First-principles data

PBE+U gives rutile FeF2 in P4_2/mnm (remark: not the ground state) a maximum site-projected spin moment of 3.666 Bohr magnetons. Experiment gives it an ordered moment of 4 μB (for Fe, 23 K).
MACE-MPA-0 (machine-learned potential) gives Ga3AlN3As in R3m an E_form of -0.47 eV per atom.
PBE predicts that Al8Mn4Ti in I4/mmm (+2.25% shear strain between [110] and [001]) has a DOS within ~0.4 eV of EF of 0.741 states/eV per atom, an elastic strain energy of 1.665 meV per atom and a shear stress τ of 1.690 GPa.
PBE gives HfGe2SiO8 in Pmmm (remark: without LO-TO splitting) a top zone-centre optical mode of 857 1/cm.
PBEsol gives PbGa in C2/m (on the lattice of AlPb) a DOS within ~0.2 eV of EF of 0.412 states/eV per atom and a Fermi-surface average of vF of 11.05 10⁵ m/s.
PET-OMAD-S+D3(BJ) (machine-learned potential) predicts that Li4NaRb3S4 in P-43m has an E_form of -1.01 eV per atom.
revPBE predicts that alpha-Co in P6_3/mmc has a total magnetic moment per atom of 1.65 Bohr magnetons per atom. Experiment gives it a saturation moment per atom of 1.72 μB (single crystal, Magnetization curves down to 2.4 K).
HSEsol predicts that Bi2Te2Se in R-3m (-4.5% biaxial strain in the (0001) plane) has a computed VBM–CBM gap of 0.46 eV. Measurements on unstrained Bi2Te2Se (kawazulite, rhombohedral tetradymite-type, R-3m) find a band gap of 0.3 eV (single crystal, 295 K, infrared reflectance with Kramers-Kronig analysis).